First-principles data

1. AgC$_{5}$N$_{6}$H$_{3}$ (P2$_{1}$/c, No. 14): r²SCAN (remark: doubtful: two programs disagree under PBEsol) cell parameter a 3.542 Å [experimental value: a = 3.546, b = 12.373, c = 14.679 Å (single crystal, single-crystal X-ray diffraction, on the paper's own axes)]
2. Zn$_{2}$Gd (Fd$\bar{3}$m, No. 227): PBEsol cell parameter a 7.626 Å, D$_{calc}$ 8.626 g/cm^3, average nearest-neighbor distance ⟨d$_{NN}$⟩ 2.851 Å
3. Pd$_{3}$NiSn$_{2}$Sb$_{6}$ (R$\bar{3}$, No. 148): r²SCAN cell parameter a 9.181 Å, lattice parameter c 11.16 Å, D$_{calc}$ 8.230 g/cm^3, average nearest-neighbor distance ⟨d$_{NN}$⟩ 2.634 Å, d$_{min}$(Sn–first shell) 2.683 Å, longest center-to-vertex distance in the Sn coordination polyhedron 2.880 Å
4. Sb4TeSe3Cl4 (P3m1): HSE06+D3 cell parameter a 8.135 Å, lattice parameter c 6.309 Å, D$_{calc}$ 4.562 g/cm^3, average nearest-neighbor distance ⟨d$_{NN}$⟩ 2.669 Å, d$_{min}$(Cl–first shell) 2.565 Å, longest center-to-vertex distance in the Cl coordination polyhedron 3.115 Å
5. tetragonal CrB (I4$_{1}$/amd, No. 141), P = 15 GPa: r²SCAN cell parameter a 2.861 Å, lattice parameter c 15.40 Å, D$_{calc}$ 6.618 g/cm^3, average nearest-neighbor distance ⟨d$_{NN}$⟩ 1.933 Å, d$_{min}$(Cr–first shell) 2.116 Å, longest center-to-vertex distance in the Cr coordination polyhedron 2.221 Å [experimental value: CrB (MoB type (low-temperature modification), I41/amd) at ambient pressure: a = 2.94, c = 15.72 Å; CrB (tetragonal, I41/amd) at ambient pressure: density = 6200 kg/m³, or 6.2 g/cm³]
6. CO$_{2}$ (P4$_{2}$/mnm, No. 136): HSE06+D3 (remark: doubtful: two programs disagree under rVV10) cell parameter a 4.337 Å
7. Ir$_{3}$Se$_{2}$Te$_{4}$ (C2/m, No. 12), ε_[100] = +0.75%, uniaxial: r²SCAN cell parameter a 19.72 Å, b lattice parameter 3.934 Å, lattice parameter c 5.265 Å, D$_{calc}$ 10.13 g/cm^3, average nearest-neighbor distance ⟨d$_{NN}$⟩ 2.580 Å, d$_{min}$(Te–first shell) 2.601 Å
8. anti-CdI2-type Ta$_{2}$C, (11$\bar{2}$0) in-plane biaxial strain of -1.5%: r²SCAN cell parameter a 3.087 Å, lattice parameter c 4.872 Å, D$_{calc}$ 15.25 g/cm^3, average nearest-neighbor distance ⟨d$_{NN}$⟩ 2.162 Å, d$_{min}$(Ta–first shell) 2.162 Å, longest center-to-vertex distance in the Ta coordination polyhedron 2.190 Å [experimental value: unstrained Ta2C (P-3m1): density = 15.1 g/cm³ (298 K); unstrained Ta2C (α, hexagonal, P-3m1): a = 3.091 Å]